Calculated properties

AlAsIn2P2 (I-4m2, No. 119); PET-OMAD-S (machine-learned potential); bulk modulus B 66 GPa
K2PdBr4 (P4/mmm); SCAN; atomic volume 33 Å³/atom; vs experimental value: volume 33.79 Å³/atom (diffraction)
strontiofluorite (strontium fluoride); PBEsol; G_Hill 34.68 GPa; E_Hill 89.81 GPa; c11 125.8 GPa; c12 46.53 GPa; c44 31.72 GPa; vs experimental value: shear modulus 34.6 GPa (300 K, Hill average of single-crystal elastic constants), Young's modulus 90 GPa (cubic, 293 K, polycrystal average from single-crystal data), C11 124 GPa (cubic, single crystal, 298 K), C12 43.1 GPa (CaF2 type, single crystal, 298 K), C44 31.9 GPa (298 K, ultrasonic pulse superposition)
cristobalite-like boron phosphate, (100) biaxial strain, ε_∥ = +3%, ε_⊥ = 0; PBEsol; E_strain 11.04 meV atom⁻¹; mean biaxial stress (tension positive) 5.546 GPa
Al3GaSb4 (P-4m2, No. 115); LDA; atomic volume 28 Å³/atom
BN (F-43m); PBEsol; a 3.604 Å; crystal density 3.520 g/cm^3; mean NN distance 1.561 Å; shortest B nearest-neighbour distance 1.561 Å; largest B–ligand distance in the first coordination shell 1.561 Å; vs experimental value: a = 3.616 Å (c-BN, 298 K, X-ray structural analysis), density 3.45 g/cm³ (zincblende, experimental, not X-ray)
STeZn2 (P3m1, No. 156); HSE06@PBE; calculated bandgap energy 1.1 eV; vs experimental value: ZnS0.5Te0.5 (alloy): band gap 2.36 eV
MoRu (R-3m, No. 166); PBEsol; ρ_0λ within the basal plane 4.181 10⁻¹⁶ Ω m²; ρ_0λ along c 6.090 10⁻¹⁶ Ω m²
calcium cyanamide (R-3m, No. 166), biaxial ε_∥ = +1.6%, (0001) plane; PBEsol; hole effective mass (harmonic mean over directions) 0.836 m_e; G_Hill 19.54 GPa; E_Hill 53.53 GPa; c11 96.65 GPa; c12 32.82 GPa
AuLaSn (P63mc, No. 186); PBEsol; atomic volume 25 Å³/atom
As2BGa (R3m, No. 160); PBEsol; bulk modulus B 92 GPa
B2 OsTi (Pm-3m, No. 221); revPBE; electronic DOS in a window of about ±0.2 eV centered on the Fermi energy 0.211 states/eV per atom; isotropically averaged Drude plasma energy 4.600 eV; mean ρ_0 × λ over crystal directions 18.46 10⁻¹⁶ Ω m²